{"compound": "PbSe", "system": "2D form", "method": "HSE06@PBE", "VBM depth below vacuum [eV]": 4.8}
{"compound": "CdZnSSe", "space_group": "Pm", "method": "r²SCAN", "shortest bond length from Cd to its first coordination sphere [Å]": 2.533, "longest Cd–neighbour distance in the first coordination sphere [Å]": 2.637}
{"compound": "Al2TeSe", "space_group": "P-6m2", "system": "+1.5% shear strain between [11-20] and [0001]", "method": "PBE+D3(BJ)", "remark": "doubtful", "CBM effective mass [m0]": 0.44}
{"compound": "La2TiScO6", "space_group": "P4/mmm", "method": "PET-OMat-S (machine-learned potential)", "wavenumber of the lowest-lying optical phonon at the Brillouin zone centre (negative if imaginary) [1/cm]": -116.1}
{"compound": "perovskite ZrBaS3", "system": "+3% isotropic strain within the (010) plane", "method": "GGA-PBEsol", "computed bandgap energy [eV]": 0.9, "lab value": "unstrained ZrBaS3 (perovskite, Pnma): band gap 1.73 eV (direct, UV-Vis and photoluminescence)"}
{"compound": "CuAgS", "space_group": "Cmcm", "method": "DFT-LDA", "remark": "doubtful: it relaxed to a cell whose proportions differ from the given one's by over 8%", "enthalpy of formation [eV atom⁻¹]": -0.1}
{"compound": "InGa2AlSb4", "space_group": "Cm", "system": "at 6 GPa", "method": "DFT-LDA", "atomic volume [A^3/atom]": 27}
{"compound": "fluorite-type Al2Cu", "space_group": "Fm-3m", "system": "-1% biaxial strain in the (001) plane", "method": "DFT-LDA", "remark": "without LO-TO splitting", "maximum zone-center phonon frequency (no LO-TO splitting) [1/cm]": 309}
{"compound": "BiSbTe3", "system": "sheet", "method": "r²SCAN", "VBM depth below vacuum [eV]": 5.4}
{"compound": "Ga6AsN5", "space_group": "P31m", "system": "+1.2% isotropic strain within the (0001) plane", "method": "GFN1-xTB (tight binding)", "energy difference ΔE with respect to the unstrained lattice [meV per atom]": 2.374, "average in-plane stress (tensile positive) [GPa]": 2.134}
{"compound": "Sn2NF", "space_group": "Pmn21", "system": "-1% [100] uniaxial strain", "method": "DFT-LDA", "atomic volume [A^3/atom]": 17}
{"compound": "ordered In0.75Ga0.25Se", "space_group": "Cm", "method": "HSE06@PBE", "computed lowest direct bandgap [eV]": 0.900}
{"compound": "Ti4C3N", "space_group": "R-3m", "method": "GGA-PBE", "atomic volume [A^3/atom]": 10}
{"compound": "WMoSe4", "system": "sheet, +1.2% biaxial strain in its plane", "method": "GGA-PBE", "CBM depth below vacuum [eV]": 3.8}
{"compound": "B2 AlSc", "space_group": "Pm-3m", "system": "+1.2% isotropic strain within the (001) plane", "method": "DFT-LDA", "density of states within about 0.2 eV of the Fermi energy [states/eV per atom]": 0.401, "average band velocity magnitude at E_F [10⁵ m/s]": 4.319, "energy difference ΔE with respect to the unstrained lattice [meV per atom]": 1.027, "average in-plane stress (tensile positive) [GPa]": 0.807}
{"compound": "PbPd5Si", "space_group": "R3m", "method": "GGA-PBE", "density of states within about 0.2 eV of the Fermi energy [states/eV per atom]": 0.510}
{"compound": "PdCuAgCo", "space_group": "P3m1", "system": "+2.4% isotropic strain within the (0001) plane", "method": "GGA-PBEsol", "a-axis length [Å]": 4.930, "c lattice constant [Å]": 8.664, "mass per unit volume [g/cm^3]": 9.200, "mean distance to the closest neighbouring atom [Å]": 2.523, "shortest bond length from Co to its first coordination sphere [Å]": 2.445, "longest Co–neighbour distance in the first coordination sphere [Å]": 2.672}
{"compound": "Ge2BiSbS5", "space_group": "R3m", "method": "DFT-LDA", "remark": "without LO-TO splitting", "maximum zone-center phonon frequency (no LO-TO splitting) [1/cm]": 293}
{"compound": "Al2GaInO6", "space_group": "R3", "system": "-1.6% [0001] uniaxial strain", "method": "WC", "computed lowest direct bandgap [eV]": 3.049}
{"compound": "Cd4S2SeTe", "space_group": "Pmm2", "method": "DFT-LDA", "density of states within about 0.2 eV of the Fermi energy [states/eV per atom]": 0.169}
{"compound": "InPt2P", "space_group": "Pmn21", "method": "GGA-PBEsol", "enthalpy of formation [eV atom⁻¹]": -0.5}
{"compound": "NiAgCu2", "space_group": "I-4m2", "system": "+2.4% uniaxial strain along [110]", "method": "EAM (force field)", "energy difference ΔE with respect to the unstrained lattice [meV per atom]": 1.002, "uniaxial stress (+ tensile, − compressive) [GPa]": 0.832}
{"compound": "Sc2H3P3O9", "space_group": "P63/m", "system": "+1.5% biaxial strain in the (0001) plane", "method": "GGA-PBE", "atomic volume [A^3/atom]": 15, "lab value": "unstrained Sc2H3P3O9 (P63/m): volume 13.52 Å³/atom (293 K, diffraction)"}
{"compound": "Nb2SrBaO6", "space_group": "P4/mmm", "method": "MACE-MPA-0 (machine-learned potential)", "polycrystalline shear modulus in the Voigt-Reuss-Hill approximation [GPa]": 71.75, "VRH-averaged elastic modulus E [GPa]": 187.6, "isotropic Poisson ratio (VRH)": 0.308, "v_L (polycrystal) [km/s]": 6.537, "transverse elastic wave velocity in the polycrystal [km/s]": 3.446, "θ_D from elastic constants [K]": 476.8}